Computed values

formula; symmetry; case; theory; remark; result; lab value
RaIrPtO6; #149; -; HSE06; doubtful: the run may have ended in a false, metastable or unconverged electronic or spin state; calculated E_gap 0.00 eV; -
C16H6S6; #15; pressure: 3 GPa; optB88-vdW; -; average electron effective mass 2.23 mₑ; -
MgSnP2O8; C2/m; -; MACE-MPA-0 (machine-learned potential); -; lowest q = 0 optical phonon frequency ν_opt (minus sign if imaginary) 129.3 cm⁻¹; -
Pd2Ni; #139; ferromagnetic (101) sheets with alternating magnetization; PBEsol; -; volume per atom 13.3 Å3/atom; -
Co2PdGeSi2; #123; pressure: 3 GPa; r²SCAN; -; net magnetic moment μ 0.25 μ_B/atom; -
Cu2HgAl2S5; #8; -; MACE-MPA-0 (machine-learned potential); -; volume per atom 20.3 Å3/atom; -
ZrSnSSe3; Cm; -; rev-vdW-DF2; -; volume per atom 25.7 Å3/atom; -
ScFe2Ga4; I4/mmm; at 8 GPa; LDA; -; "density of states within about 0.2 eV of the Fermi energy 0.615 states/eV per atom; spin polarization around the Fermi energy -6.04 %; largest atomic spin magnetic moment 1.566 μ_B"; -
C5H13Cl3N2Cd; #4; using the C5H13Cl3N2Zn cell parameters; rVV10; -; calculated E_gap 4.10 eV; -
Au2CuIn; #123; -; PBEsol; -; lowest q = 0 optical phonon frequency ν_opt (minus sign if imaginary) 59.22 cm⁻¹; -
LiPbTeF; #129; -; PBEsol; -; bulk modulus 47 GPa; -
CsGeSbI6; #162; -; revPBE0; doubtful: it includes the strain energy of another functional's geometry; energy relative to the ordered P312 structure 63.00 meV/atom; -
VSnSe3Te; #8; -; r2SCAN+D3(BJ); -; "density ρ 5.817 g cm⁻³; average distance from each atom to its closest neighbor 2.598 Å; unit-cell parameter a 13.88 Å; cell parameter along the b axis 3.540 Å; lattice parameter c 6.807 Å; angle between the a and c axes of the conventional cell 114.3 deg"; -
hexalithium uranate; #166; uniaxial strain ∥ [1-100]: +1%; HSE06+BSE; doubtful; ground-state direct-exciton binding energy 2.253 eV; -
PbS; Cmcm; -; mBEEF; -; orientationally averaged effective hole mass (harmonic average) 0.230 mₑ; PbS (halite, Fm-3m): hole mass 0.1 m_e (density-of-states)
Bi2Se2ICl; #156; -; r2SCAN-L; doubtful: it includes the strain energy of another functional's geometry; formation energy from the elements -0.66 eV/atom; -
CaTlInPbI6; #146; -; PET-OMat-S (machine-learned potential); -; "C44 6.71 GPa; VRH Poisson's ratio 0.377; longitudinal wave velocity of the polycrystalline aggregate 2.054 km s⁻¹; S-wave velocity of the polycrystalline material 0.912 km s⁻¹; Debye temperature from elastic constants 85.30 K"; -
CaTiF5; #15; -; PBEsol+DMFT; -; "largest screened d-shell local moment in the paramagnetic phase 0.983 μ_B; maximum equal-time d-shell moment 1.216 μ_B"; -
MnP-type molybdenum monoarsenide; -; +1% equibiaxial strain in (001); r²SCAN; -; volume per atom 16.4 Å3/atom; -
WPt6Ti5; #65; -; PBEsol; -; formation energy from the elements -0.83 eV/atom; -
β-BBO (BBO); -; uniaxial strain ∥ [0001]: +1%; M11; -; calculated E_gap 11.65 eV; unstrained BaB2O4 (β, R3c): band gap 6.2 eV (single crystal, 298 K, direct)
MgHgSn2P4; #82; -; PBEsol; without LO-TO splitting; highest-frequency Γ mode without LO–TO splitting 363 cm⁻¹; -
Na2Hg2CaBi2; R-3m; -; HSE06; -; density of states within about 0.2 eV of the Fermi energy 0.298 states/eV per atom; -
Fe3Pt; #10; -; MVS; -; "density of states within about 0.2 eV of the Fermi energy 0.612 states/eV per atom; average vF 4.324 10⁵ m/s; spin polarization around the Fermi energy -57.49 %; largest atomic spin magnetic moment 2.996 μ_B"; Fe3Pt (Pm-3m): ordered moment 2.7 μB (for Fe)
CdMn3Se2Te2; R3m; on the lattice of CdZn3Se2Te2; PBEsol; -; net magnetic moment μ 1.79 μ_B/atom; -
Co2Pt2Ni3; #12; uniaxial strain ∥ [010]: +2.4%, transverse dimensions constant; PBEsol; -; "average distance from each atom to its closest neighbor 2.545 Å; shortest bond length from Ni to its first coordination sphere 2.540 Å; maximum distance from Ni to its first-shell neighbors 2.632 Å"; -
Ru4FeGa5; P4/mmm; -; PET-OMat-S (machine-learned potential); without LO-TO splitting; highest-frequency Γ mode without LO–TO splitting 220 cm⁻¹; -
D019 Ti3Sn; #194; -; vdW-DF3-opt1; -; density of states within about 0.2 eV of the Fermi energy 1.107 states/eV per atom; -
Al6Si5; #167; uniaxial strain ∥ [0001]: +2%, transverse dimensions constant; r²SCAN; -; average electron effective mass 0.24 mₑ; -
NaAlSiSe4; #82; -; SCAN; -; formation energy from the elements -0.90 eV/atom; -
Ba7ScBi2O2; I4/mmm; on the lattice of Ba7GaBi2O2; r²SCAN; -; density of states within about 0.4 eV of the Fermi energy 0.864 states/eV per atom; -
LaCO; #12; -; optB88-vdW; -; calculated E_gap 3.06 eV; -